Computed values

optPBE-vdW predicts that CuLi4NBrCl (Imm2) has a volume of 16.7 Å³ per atom. r2SCAN+SOC predicts that Mg6Pd2Ga (P-3m1) has a volume of 18.0 Å³ per atom. SCAN+rVV10 gives intermetallic Ti3Ag5 (Amm2) a volume of 16.7 Å³ per atom. r²SCAN gives Mo2IrNiCu2Al2 (P-4m2) a volume of 13.5 Å³ per atom. PBEsol predicts that intermetallic HfFeGa5 (P4/mmm) (uniaxial strain ε = -2.4% along [100]) has a volume of 15.3 Å³ per atom. r²SCAN gives Cd3Te2Cl2 (I213) (remark: doubtful: two programs disagree under PBEsol) a volume of 29.9 Å³ per atom. B3LYP gives Sr2Sc2O5 (P4/mmm) a volume of 14.9 Å³ per atom. HSE06 gives SrScAl2 (Amm2) a volume of 25.5 Å³ per atom. SevenNet-0 (machine-learned potential) gives CaSnS2 (P4/mmm) a volume of 24.5 Å³ per atom. PET-OMAD-S (machine-learned potential) predicts that magnesium zinc nitride (Mg2ZnN2) (I4/mmm) has a volume of 11.8 Å³ per atom. PET-OMAD-S (machine-learned potential) predicts that PdBaGeSi2 (I4mm) has a volume of 20.0 Å³ per atom. AM05 gives LaSb2O4I (P4/mmm) a volume of 18.4 Å³ per atom. PET-OMAD-S (machine-learned potential) predicts that Si2N2O (Cmc21) has a volume of 12.0 Å³ per atom. In the lab, it shows a volume of 11.70 Å³/atom (diffraction). PET-OMAD-S (machine-learned potential) predicts that intermetallic PdAg (Pmmn) has a volume of 15.5 Å³ per atom. PBEsol predicts that intermetallic Ti3MoCu2 (P-3m1) has a volume of 14.4 Å³ per atom. GFN1-xTB (tight binding) predicts that Ga3AlAs4 (Cm) has a volume of 24.8 Å³ per atom. GAM gives CaAgAuIn (F-43m) a volume of 23.1 Å³ per atom. PET-OMAD-S (machine-learned potential) predicts that strontium magnesium lead telluride (Sr2MgPbTe4) (P2/m) has a volume of 33.0 Å³ per atom. r²SCAN predicts that yttrium tungsten oxide (Y6WO12) (R-3) (uniaxial strain ε = +1.2% along [0001]) has a volume of 13.6 Å³ per atom. As measured, unstrained Y6WO12 (R-3) has a volume of 13.48 Å³/atom (diffraction). r²SCAN predicts that sodium lanthanum bismuth telluride (Na2LaBiTe4) (P2/m) has a volume of 34.0 Å³ per atom. HSE06 predicts that intermetallic Ni8Sn (I4/mmm) (under biaxial strain of +1.5% in the (001) plane) (remark: doubtful: it relaxed to a cell whose proportions differ from the given one's by over 8%) has a volume of 12.2 Å³ per atom. PET-MAD-S 1.6 (machine-learned potential) predicts that barium silver antimonide (Ba2AgSb) (Fm-3m) has a volume of 36.2 Å³ per atom. PBEsol gives intermetallic HfTa3Rh4 (Cm) a volume of 15.9 Å³ per atom. r²SCAN gives GaBNP (Pmc21) (uniaxial strain ε = -3.6% along [100]) a volume of 11.5 Å³ per atom.